DFT results

Task: estimate the MACE-MPA-0 (machine-learned potential) result for HfNb3C3Si (space group R3m).
Answer: shear modulus (VRH average) 110.3 GPa, VRH Young's modulus 285.8 GPa, elastic stiffness constant C11 399.2 GPa, elastic stiffness constant C12 145.8 GPa, elastic stiffness constant C13 167.8 GPa and elastic stiffness constant C33 336.8 GPa

Task: estimate the SevenNet-l3i5 (machine-learned potential) result for ZnSc2Zr (space group P4/mmm).
Answer: elastic stiffness constant C44 27.99 GPa, ν_H 0.339, longitudinal sound velocity v_l (polycrystalline) 4.471 km/s, isotropic aggregate V_S 2.208 km/s and elastic-constant Debye temperature T_D 264.3 K

Task: estimate the hybrid DFT (HSE06) result for ordered Sn0.125Ge0.125Si0.75 (space group I-4) ((100) biaxial strain, ε = +2.4%).
Answer: length of lattice vector c 11.44 Å, crystal density 3.312 g/cc, mean NN distance 2.412 Å, shortest Sn–neighbor distance in the first coordination shell 2.582 Å, d_max from Sn to its first coordination shell 2.583 Å and strain along the (100) plane normal -1.820 %

Task: estimate the r2SCAN+SOC result for Au2CuZrTe4 (space group I-42m).
Answer: density of states within about 0.2 eV of the Fermi energy 0.781 states/eV per atom

Task: estimate the DFT-PBEsol result for SrPdCoAl5 (space group Imm2).
Answer: density of states within about 0.2 eV of the Fermi energy 0.484 states/eV per atom, shear modulus (VRH average) 43.90 GPa, VRH Young's modulus 111.4 GPa, ν_H 0.269, longitudinal sound velocity v_l (polycrystalline) 5.555 km/s and isotropic aggregate V_S 3.124 km/s

Q: What does DFT (r2SCAN) give for the tungsten selenide W5Se8 (space group C2/m)?
A: The density of states within about 0.4 eV of the Fermi energy is 0.493 states/eV per atom.

Q: What does r2SCAN+D3(BJ) give for C2H3P (space group Cmc2_1)?
A: The conduction-band effective mass is 1.37 m₀.

Q: What does DFT (r2SCAN) give for intermetallic NiAgBi4 (space group P4/mmm)?
A: The E_form is 0.10 eV/atom.

Q: What does mBJ give for Ga2Al4P5As (space group Cm) (+3% biaxial strain in the (001) plane)?
A: The conduction-band effective mass is 0.46 m₀.

Task: estimate the SevenNet-l3i5 (machine-learned potential) result for CaCu2Al (space group R-3m) (remark: without LO-TO splitting).
Answer: highest optical phonon frequency at Γ 306 cm^-1

Task: estimate the GFN1-xTB (tight binding) result for Al3Ga3P2As4 (space group P3m1).
Answer: B_0 61 GPa

Task: estimate the DFT (LDA) result for Ca4HfPtO8 (space group P2/m).
Answer: computed band gap 1.16 eV

Q: What does DFT-PBEsol give for Hf2Ru (space group I4/mmm)?
A: The density of states within about 0.2 eV of the Fermi energy is 1.009 states/eV per atom and the avg. Fermi velocity v_F is 3.302 10⁵ m/s.

Task: estimate the hybrid DFT (HSE06) result for Pb4CdTe5 (space group I4/mmm) (-1% biaxial strain in the (001) plane).
Answer: cell volume per atom 32.7 A^3/atom

Q: What does DFT-PBEsol give for bismite (bismuth(III) oxide)?
A: The computed smallest valence-to-conduction band gap at the same k-point is 2.344 eV.
When Bi2O3 (β, tetragonal, P-421c) is measured, the band gap is 2.58 eV.

Q: What does DFT-PBEsol give for rock-salt YN (space group Fm-3m) (-0.8% biaxial strain in the (110) plane)?
A: The cell volume per atom is 14.1 A^3/atom.
In experiments on unstrained YN (Fm-3m), the volume is 14.50 Å³/atom (diffraction).